DFT results

r²SCAN run on Ni5Ge (No. 67) finished: lattice constant a = 4.989 Å, lattice constant b = 6.927 Å, lattice constant c = 7.545 Å, density = 9.325 g/cm³, mean distance to the nearest neighbour = 2.468 Å, shortest distance between two atoms = 2.462 Å
r²SCAN run on breyite (CaSiO3), H_O (site 1 of 9), 1 in 36 (remark: doubtful) finished: net spin moment of the cell = 0.273 μB, largest spin moment on one atom = 0.034 μB
rMS-RPBEl run on AlPd2Y (No. 194) finished: density of states within about 0.4 eV of the Fermi level = 0.544 states/eV per atom
r²SCAN run on SnPb2SrTe4 (No. 123), Vac_Sr[0], 32-atom cell, from the pure elements finished: defect formation energy = 5.18 eV
r²SCAN50 run on KBrF4 (No. 140), Na_K, 1 in 4 finished: calculated widest gap near the Fermi level = 8.544 eV, calculated gap between filled and empty levels = 8.544 eV
HSE06 run on Hf2ZrAuN (P4/mmm) finished: density of states within about 0.4 eV of the Fermi level = 0.416 states/eV per atom, shear modulus (Hill average) = 100.1 GPa, Young's modulus (Hill average) = 253.5 GPa, energy of mixing from Hf3AuN and Zr3AuN in the Pm-3m structure = -2.473 meV/atom, Poisson's ratio (Hill average) = 0.266, longitudinal speed of sound in a polycrystal = 4.953 km/s
r²SCAN run on RbKCs2Te4Se2 (No. 8) finished: calculated band gap = 0.71 eV
r²SCAN+D3(BJ)-ATM+SOC run on Zr2Y2N3 (No. 12) finished: density of states within about 0.2 eV of the Fermi level = 0.346 states/eV per atom
r²SCAN run on In2TlCsI4 (No. 10), Ba_Cs, 1 in 4 finished: lattice constant a = 8.703 Å, lattice constant b = 5.185 Å, lattice constant c = 8.799 Å, mean distance from the doped site to its 6 nearest neighbours = 3.464 Å, change in volume per atom = -0.881 %
PBEsol run on SnPd2Ca(100) surface (No. 33), 7.5 Å film finished: surface energy = 1.05 J/m²
HSE06 run on CuRb2Cl2Br2(110) surface (No. 64), 9.8 Å film (remark: doubtful) finished: calculated band gap = 1.59 eV [experiment: bulk CuRb2Cl2Br2 (Cmce): optical gap 1.88 eV (powder, called the band gap by the source)]
r²SCAN-L run on AgZnCdAlS4 (I-4) finished: energy of mixing from AgZn2AlS4 and AgCd2AlS4 in the I-42m structure = -3.551 meV/atom
PBEsol run on Li3K2Br5 (No. 12), Vac_Br[0] (site 3 of 3), 30-atom cell, from the pure elements (remark: doubtful: the cell's symmetry or starting geometry may have kept it from a lower structure) finished: defect formation energy = 4.27 eV
HSE06 run on SrLaAgSTe2 (Cmcm), (010) surface, 7.2 Å film finished: calculated band gap = 1.91 eV
r²SCAN+SOC run on Bi2AuSr(100) surface (No. 129), 7.1 Å film finished: density of states within about 0.2 eV of the Fermi level = 0.620 states/eV per atom
r²SCAN+SOC run on Cu5Rh(110) surface (No. 123), 11.0 Å film finished: density of states within about 0.2 eV of the Fermi level = 0.716 states/eV per atom